Computed values

[DFT (r2SCAN)] Sc3AlN4 (scandium aluminum nitride) [C2/m]: mean atomic volume = 10.7 Å³/atom
[vdW-DF2] trigonal Se [P3121]: mean atomic volume = 31.2 Å³/atom [experiment: volume 27.26 Å³/atom (diffraction)]
[MACE-MPA-0 (machine-learned potential)] Mg6Zr3Sc5 intermetallic [Amm2], Amm2 atomic arrangement with 25% mixed pairs: mean atomic volume = 23.5 Å³/atom
[DFT (PBEsol)] Al8Ga4PtCoLa2 [I4/mmm]: mean atomic volume = 18.1 Å³/atom